Simulation summary

1. Zr3NbAl2C2 (space group P3m1): PET-OMat-S (machine-learned potential) volume 16.7 Å³/atom
2. tetragonal Li2InGaO4 (space group I-4, #82): r2SCAN+D3(BJ)-ATM volume 11.6 Å³/atom
3. Li2NbPO6 (space group R-3): HSE06 volume 8.8 Å³/atom
4. YScSn2 (space group Amm2): MS-B86bl volume 25.8 Å³/atom
5. monoclinic SrCaCuAl (space group Cm, #8): HSE12 volume 32.5 Å³/atom
6. tetragonal KAlTe2 (space group I-42d, #122): r2SCAN+rVV10 volume 35.3 Å³/atom
7. In2AlBAs4 (space group Amm2), +0.75% biaxial strain in the (001) plane: r2SCAN volume 23.2 Å³/atom
8. orthorhombic Cd5STe4 (space group Imm2, #44): PBEsol volume 32.0 Å³/atom
9. rhombohedral ZnPbPAs (space group R3m, #160): PET-OMAD-S (machine-learned potential) volume 24.6 Å³/atom
10. orthorhombic KNO2 (space group Amm2, #38): r2SCAN volume 15.6 Å³/atom [observed: KNO2 (Cm): volume 18.41 Å³/atom (diffraction)]
11. monoclinic Ga4NP2As (space group Pm, #6): r2SCAN volume 18.3 Å³/atom
12. orthorhombic RuGa2 (space group Fddd, #70), under 3 GPa pressure: PET-OMat-S (machine-learned potential) volume 14.2 Å³/atom
13. β-Mg2P2O7 (space group C2/m, #12): HSE06 volume 10.7 Å³/atom [observed: volume 10.69 Å³/atom (diffraction)]
14. orthorhombic CaLaIrGa (space group Amm2, #38): MS1 volume 24.9 Å³/atom
15. tetragonal Nb2Cu (space group I4/mcm, #140): AM05 volume 15.8 Å³/atom
16. tetragonal CaCu2InS4 (space group I-42m, #121): BEEF-vdW volume 20.8 Å³/atom
17. tetragonal Hf4SnPbAs6 (space group I-42m, #121), +0.8% (100) biaxial strain: PBEsol volume 20.2 Å³/atom
18. HfV2N (space group P4/nmm): MS1 volume 12.7 Å³/atom
19. cubic Ta3W5 (space group Im-3m, #229): r2SCAN+rVV10 volume 16.4 Å³/atom
20. rhombohedral GeTiO3 (space group R-3, #148): PBEsol volume 14.0 Å³/atom
21. Ag2PbBr4 (space group C2/m), -0.75% biaxial strain in the (010) plane: GFN1-xTB (tight binding) (remark: doubtful: it relaxed to a cell whose proportions differ from the given one's by over 8%) volume 30.0 Å³/atom
22. Sr2Ag3AuAl6 (space group P-6m2): HSE06 volume 20.3 Å³/atom
23. tetragonal MgCdTe2 (space group P-4m2, #115): PBEsol+D3 volume 33.2 Å³/atom
24. orthorhombic Rh3PtAl4 (space group Pmmm, #47), under 1.5 GPa pressure: r2SCAN+D3(BJ)+SOC volume 13.2 Å³/atom